DFT results

With DFT-r2SCAN, we obtain for cadmium substituting for gallium (next to 3 As and 1 P) in Ga2Al5P5As2 [Cm, no. 8] (16.7% Cd substitution) a unit-cell edge length a of 17.22 angstrom, a lattice parameter b of 3.881 angstrom, a c-axis lattice parameter of 9.642 angstrom, an avg. dopant–NN distance (4 neighbors) of 2.574 angstrom and a change in average atomic volume of 0.878 %.
Calculations on Sb substituting for Te (site 2 of 2) in W2Se3Te [P3m1] (16.7% Sb) with r2SCAN+rVV10 yield a unit-cell edge length a of 3.355 angstrom, a c-axis lattice parameter of 26.89 angstrom, an avg. dopant–NN distance (3 neighbors) of 2.779 angstrom and a change in average atomic volume of -0.323 %.
With DFT-r2SCAN, we obtain for yttrium orthovanadate [C2/c, no. 15] a unit-cell edge length a of 7.119 angstrom, a lattice parameter b of 11.20 angstrom and a c-axis lattice parameter of 5.034 angstrom.
With DFT-r2SCAN, we obtain for NbCuAl [I4mm] a unit-cell edge length a of 2.885 angstrom, a c-axis lattice parameter of 10.59 angstrom, a theoretical density of 6.911 g/cm^3, an avg. NN distance r_NN of 2.592 angstrom and a shortest interatomic contact of 2.505 angstrom.
Calculations on magnesium substituting for copper in LiLa2CuO2S2 [P-4m2, no. 115] (substitution level 1/4) with DFT-r2SCAN yield a unit-cell edge length a of 4.015 angstrom, a c-axis lattice parameter of 8.650 angstrom, an avg. dopant–NN distance (4 neighbors) of 2.432 angstrom and a change in average atomic volume of 2.070 %.
With DFT-r2SCAN, we obtain for tellurium substituting for phosphorus (site 1 of 2) in In2NP [P3m1, no. 156] (substitution level 1/8) a unit-cell edge length a of 3.882 angstrom, a c-axis lattice parameter of 12.77 angstrom, an avg. dopant–NN distance (4 neighbors) of 2.770 angstrom and a change in average atomic volume of 2.520 %.
Calculations on cadmium substituting for copper in CuInGe2O6 [R3, no. 146] (substitution level 1/4) with DFT-r2SCAN yield a unit-cell edge length a of 5.205 angstrom, a c-axis lattice parameter of 13.28 angstrom, an avg. dopant–NN distance (3 neighbors) of 2.181 angstrom and a change in average atomic volume of 2.546 %.
With DFT-r2SCAN, we obtain for boron substituting for carbon (site 2 of 4) in sodium tricyanomethanide [P-1, no. 2] (12.5% B substitution) a unit-cell edge length a of 3.441 angstrom, a lattice parameter b of 8.166 angstrom, a c-axis lattice parameter of 8.992 angstrom, a mean dopant–nearest-neighbour distance of 1.276 angstrom and a change in average atomic volume of -0.543 %.
Calculations on Heusler FeCo2Ge with DFT-r2SCAN yield a unit-cell edge length a of 5.702 angstrom. When FeCo2Ge (Fm-3m) is measured, a = 5.743 Å.
With DFT-PBEsol, we obtain for Zn4SnGeO8 [I-4m2, no. 119] a unit-cell edge length a of 6.016 angstrom and a c-axis lattice parameter of 8.504 angstrom.
Calculations on InGa3Te4 [P63mc] with r2SCAN+D3(BJ) yield a unit-cell edge length a of 4.126 angstrom and a c-axis lattice parameter of 34.44 angstrom.
Calculations on germanium substituting for aluminum in InAlO2 [R-3m, no. 166] (substitution level 1/7) with DFT-r2SCAN yield a unit-cell edge length a of 2.906 angstrom, a c-axis lattice parameter of 19.82 angstrom, an avg. dopant–NN distance (6 neighbors) of 1.923 angstrom and a change in average atomic volume of 3.064 %.
With DFT-r2SCAN, we obtain for Ge substituting for Al in Zr2VAl3 [R-3m] (1 in 12) a unit-cell edge length a of 5.306 angstrom, a c-axis lattice parameter of 12.93 angstrom, an avg. dopant–NN distance (6 neighbors) of 2.656 angstrom and a change in average atomic volume of -0.508 %.
Calculations on InRhF6 [C2/m, no. 12] with HSE06+D3 yield a unit-cell edge length a of 5.160 angstrom, a lattice parameter b of 8.441 angstrom, a c-axis lattice parameter of 5.125 angstrom, a theoretical density of 5.067 g/cm^3, an avg. NN distance r_NN of 1.985 angstrom and a conventional unit-cell parameter β of 103.1 °.
Calculations on germanium substituting for indium (site 2 of 2) in In4GaAlN6 [R3, no. 146] (substitution level 1/8) with DFT-r2SCAN yield a unit-cell edge length a of 5.852 angstrom, a c-axis lattice parameter of 16.64 angstrom, an avg. dopant–NN distance (4 neighbors) of 1.943 angstrom and a change in average atomic volume of -1.370 %.
Calculations on Zr3Ir2PdAl3 [P-62m] with DFT-r2SCAN yield a unit-cell edge length a of 7.135 angstrom, a c-axis lattice parameter of 3.557 angstrom, a theoretical density of 8.952 g/cm^3, an avg. NN distance r_NN of 2.665 angstrom and a shortest interatomic contact of 2.556 angstrom.
Calculations on rhombohedral Y2Fe17N3 [R-3m, no. 166] with DFT-r2SCAN yield a unit-cell edge length a of 8.686 angstrom and a c-axis lattice parameter of 12.60 angstrom.
Calculations on Li2BaSiTe4 [I-42m, no. 121] with DFT-HSE06 yield a unit-cell edge length a of 7.525 angstrom, a c-axis lattice parameter of 8.929 angstrom, a theoretical density of 4.531 g/cm^3, an avg. NN distance r_NN of 2.725 angstrom and a shortest interatomic contact of 2.508 angstrom.
With DFT-r2SCAN, we obtain for selenium substituting for arsenic in Sr4As2Te [I41/amd, no. 141] (substitution level 1/8) a unit-cell edge length a of 9.352 angstrom, a c-axis lattice parameter of 13.29 angstrom, an avg. dopant–NN distance (6 neighbors) of 3.166 angstrom and a change in average atomic volume of -0.347 %.
Calculations on copper substituting for nickel in Ba2IrNiO6 [Fm-3m, no. 225] (substitution level 1/4) with DFT-r2SCAN yield a unit-cell edge length a of 8.055 angstrom, an avg. dopant–NN distance (6 neighbors) of 2.071 angstrom and a change in average atomic volume of 0.311 %.
With DFT-HSE06, we obtain for MgC2 [P42/mnm] a unit-cell edge length a of 3.928 angstrom and a c-axis lattice parameter of 4.947 angstrom. In the lab, MgC2 (P42/mnm) shows a = 3.934, c = 5.021 Å (powder, diffraction).
With DFT-r2SCAN, we obtain for platinum substituting for hafnium (4-fold site) in Hf3Si2 [P4/mbm, no. 127] (substitution level 1/24) a unit-cell edge length a of 6.944 angstrom, a c-axis lattice parameter of 3.676 angstrom, an avg. dopant–NN distance (4 neighbors) of 2.722 angstrom and a change in average atomic volume of -1.186 %.
With DFT-HSE06, we obtain for Be2Cd3SSe4 [Imm2, no. 44] a unit-cell edge length a of 3.970 angstrom, a lattice parameter b of 20.44 angstrom, a c-axis lattice parameter of 5.653 angstrom, a theoretical density of 5.091 g/cm^3, an avg. NN distance r_NN of 2.346 angstrom and an average distance from Cd to its 4 nearest neighbors of 2.598 angstrom.
With DFT-r2SCAN, we obtain for MgBeSn2P4 [I-4, no. 82] a unit-cell edge length a of 5.613 angstrom and a c-axis lattice parameter of 11.32 angstrom.
With r2SCAN+D3(BJ), we obtain for Se substituting for S (site 1 of 4) in Zr2TiVS8 [P-3m1] (1 in 24) a unit-cell edge length a of 3.526 angstrom, a c-axis lattice parameter of 22.94 angstrom, an avg. dopant–NN distance (3 neighbors) of 2.574 angstrom and a change in average atomic volume of 0.558 %.
Calculations on indium monosulfide [Pnnm, no. 58] with DFT-HSE06 yield a unit-cell edge length a of 4.886 angstrom, a lattice parameter b of 10.56 angstrom and a c-axis lattice parameter of 3.956 angstrom. Measurements on it find a = 4.451, b = 10.65, c = 3.946 Å (orthorhombic, single crystal, 275 K, single-crystal X-ray diffraction, on the paper's own axes).
With r2SCAN+D3(BJ), we obtain for tellurium substituting for selenium in ZrSn2S4Se2 [C2/m, no. 12] (substitution level 1/12) a unit-cell edge length a of 13.93 angstrom, a lattice parameter b of 3.723 angstrom, a c-axis lattice parameter of 8.764 angstrom, an avg. dopant–NN distance (3 neighbors) of 2.869 angstrom and a change in average atomic volume of 0.947 %.
With DFT-r2SCAN, we obtain for Y2Pt3AlSi4 [P-4m2, no. 115] a unit-cell edge length a of 4.053 angstrom and a c-axis lattice parameter of 10.45 angstrom.
Calculations on HfTe2Cl2 [C2/m, no. 12] with DFT-PBEsol yield a unit-cell edge length a of 6.527 angstrom, a lattice parameter b of 12.71 angstrom, a c-axis lattice parameter of 7.179 angstrom, a theoretical density of 6.311 g/cm^3, an avg. NN distance r_NN of 2.620 angstrom and a conventional unit-cell parameter β of 116.9 °.
Calculations on Ti2Sn [I4/mmm] with DFT-r2SCAN yield a unit-cell edge length a of 3.471 angstrom and a c-axis lattice parameter of 9.078 angstrom.
With DFT-r2SCAN, we obtain for rhenium substituting for manganese in MnFeSn4 [I422, no. 97] (substitution level 1/4) a unit-cell edge length a of 6.670 angstrom, a c-axis lattice parameter of 5.394 angstrom, an avg. dopant–NN distance (10 neighbors) of 2.797 angstrom and a change in average atomic volume of -0.505 %.
Calculations on InAl4As3Sb2 [C2, no. 5] with DFT-HSE06 yield a unit-cell edge length a of 13.22 angstrom, a lattice parameter b of 5.944 angstrom, a c-axis lattice parameter of 9.386 angstrom, a theoretical density of 4.376 g/cm^3, an avg. NN distance r_NN of 2.523 angstrom and a conventional unit-cell parameter β of 134.7 °.